formula  symmetry  system  theory  remark  calculated bandgap [eV]  measured
TiCo$_3$B  Pm$\bar{3}$m, no. 221  using the ZrCo$_3$B cell parameters  r²SCAN+SOC  doubtful  0.0  -
Nb$_2$MoZn  P4/mmm, no. 123  -0.75% uniaxial deformation along [110]  rSCAN  -  0.0  -
Cd$_4$BeS$_4$Se  R3m, no. 160  -  r2SCAN  -  1.4  -
ordered TiS$_{1.25}$Te$_{0.75}$  P3m1, no. 156  +2.4% axial strain along [11$\bar{2}$0] at fixed cross-section  HSE06+D3(BJ)  -  0.0  -
Sr$_2$SbCl  R$\bar{3}$m, no. 166  using the Sr$_2$AsCl cell parameters  r²SCAN+D3(BJ)  -  0.9  -
In$_6$AsP$_2$Sb$_3$  C2/m, no. 12  -  HSE06  -  0.0  -
W$_3$SnSe$_4$Te$_4$  Pmm2, no. 25  using the W$_3$VSe$_4$Te$_4$ cell parameters  r²SCAN+rVV10  -  0.0  -
TeO$_2$  Fdd2, no. 43  +1% uniaxial deformation along [010]  WC  -  3.2  unstrained TeO2 (amorphous): optical gap = 3.79 eV (bulk glass)
ordered Mg$_{0.5}$Hg$_{0.25}$Zn$_{0.25}$S  P3m1, no. 156  at p = 1 GPa  r2SCAN  -  1.6  -
SrZn$_2$SnSi  I4mm, no. 107  -  HSE12s  -  0.0  -
ordered In$_{0.4}$Ga$_{0.4}$Al$_{0.2}$As  I$\bar{4}$m2, no. 119  +1.6% biaxial strain parallel to (001), zero out-of-plane strain  vdW-DF3-opt1  -  0.0  -
ilmenite-type MnNiO$_3$  -  -1% (0001) biaxial strain  r²SCAN+rVV10  -  1.9  MnNiO3 (rhombohedral, R-3): band gap = 2.2 eV (nanostructure, UV-visible absorption)
TiPtSi  P6$_3$mc, no. 186  -  TPSS  -  0.0  -
WNi$_4$  I4/m, no. 87  +1.2% uniaxial deformation along [110]  r²SCAN+SOC  -  0.0  -
Si$_5$C  P$\bar{6}$m2, no. 187  -  MVS  -  0.0  -
Pt$_2$CuGa  Cmmm, no. 65  -  optB86b-vdW  -  0.0  -
ZnAl$_2$SnO$_6$  R3, no. 146  -  GW (G0W0@HSE06)  -  5.5  -
YN  P63/mmc  +3% shear strain between [1-100] and [11-20]  HSE06  -  1.7  unstrained YN (Fm-3m): band gap = 1.5 eV
MnNiSi$_4$  P4/mmm, no. 123  -  optB86b-vdW  -  0.0  -
Ti2WB2  P4/mbm  -  HSE06  -  0.0  -
AuNO$_3$  R$\bar{3}$c, no. 167  -  HSE12s  -  1.8  -
PbGe$_2$Si$_5$  I$\bar{4}$2m, no. 121  -  GLLB-SC  -  0.5  -
PtCu  Pmmn  on the lattice of PtPd  vdW-DF-cx  -  0.0  -
W$_2$Rh  Fd$\bar{3}$m, no. 227  -  rev-vdW-DF2  -  0.0  -